{"formula": "AuIn4", "sg": "Ccce", "xc": "PET-OMat-S (machine-learned potential)", "volume [Å³/atom]": 26.1}
{"formula": "VTaO4", "sg": "Cmmm", "xc": "DFT (PBE)", "volume [Å³/atom]": 11.3}
{"formula": "TiNbO4", "sg": "I-4m2", "xc": "CHGNet 0.3.0 (machine-learned potential)", "volume [Å³/atom]": 12.6}
{"formula": "LuInGaAlO6", "sg": "Cm", "xc": "DFT (PBE)", "volume [Å³/atom]": 11.9}
{"formula": "low cristobalite (silica)", "xc": "Tersoff (force field)", "volume [Å³/atom]": 15.3, "observed": "volume 14.27 Å³/atom (diffraction)"}
{"formula": "K3RbTa4O12", "sg": "C2", "xc": "SevenNet-l3i5 (machine-learned potential)", "volume [Å³/atom]": 16.6}
{"formula": "TiO2", "sg": "P63/mmc", "xc": "WC", "volume [Å³/atom]": 24.2, "observed": "TiO2 (P42/mnm): volume 10.41 Å³/atom (diffraction)"}
{"formula": "AuAg3", "sg": "P63/mmc", "xc": "DFT (PBE)", "volume [Å³/atom]": 17.9}
{"formula": "SrCaOsH6", "sg": "F-43m", "xc": "MACE-MPA-0+D3(BJ) (machine-learned potential)", "volume [Å³/atom]": 11.2}
{"formula": "HfSnS2Se2", "sg": "C2", "xc": "r2SCAN meta-GGA", "volume [Å³/atom]": 31.1}
{"formula": "Hf2TiVO8", "sg": "P-1", "xc": "SevenNet-l3i5 (machine-learned potential)", "volume [Å³/atom]": 11.6}
{"formula": "Mg3Si2GeN3P3", "sg": "P31m", "xc": "MACE-MPA-0 (machine-learned potential)", "volume [Å³/atom]": 15.8}
{"formula": "Pd3Pt2NiSi2Ge", "sg": "Pm", "xc": "MACE-MPA-0 (machine-learned potential)", "volume [Å³/atom]": 14.3}
{"formula": "tetragonal scheelite bismuth vanadate", "xc": "PET-OMat-S (machine-learned potential)", "volume [Å³/atom]": 13.2, "observed": "BiVO4 (Pbcn): volume 13.51 Å³/atom (diffraction)"}
{"formula": "AgCuAl2", "sg": "P4mm", "xc": "EAM (force field)", "volume [Å³/atom]": 15.6}
{"formula": "HfNi2Si2", "sg": "I4/mmm", "xc": "DFT (PBE)", "volume [Å³/atom]": 13.7}
{"formula": "CsCl-type LiPd", "sg": "Pm-3m", "xc": "DFT (PBE)", "volume [Å³/atom]": 13.5, "observed": "volume 13.19 Å³/atom (diffraction)"}
{"formula": "iron diantimonide", "sg": "Pnnm", "xc": "DFT (PBEsol)", "volume [Å³/atom]": 19.3, "observed": "volume 20.32 Å³/atom (diffraction)"}
{"formula": "ordered ZnS0.8Se0.2", "sg": "Imm2", "xc": "Stillinger-Weber (force field)", "volume [Å³/atom]": 20.5}
{"formula": "NaLiTaVO6", "sg": "R3", "xc": "PET-MAD-S 1.6 (machine-learned potential)", "volume [Å³/atom]": 10.6}
{"formula": "ScIn2Cu3O6", "sg": "C2/m", "xc": "DFT (PBEsol)", "volume [Å³/atom]": 13.3}
{"formula": "ordered CdTe0.5Se0.5", "sg": "P-4m2", "xc": "SevenNet-l3i5 (machine-learned potential)", "volume [Å³/atom]": 33.1}
{"formula": "AlIn2Ga9N12", "sg": "Cm", "xc": "GFN1-xTB (tight binding)", "volume [Å³/atom]": 13.5}
{"formula": "ordered Zr0.5Ti0.5O2", "sg": "I-4m2", "xc": "PET-MAD-S 1.6+D3(BJ) (machine-learned potential)", "volume [Å³/atom]": 12.8}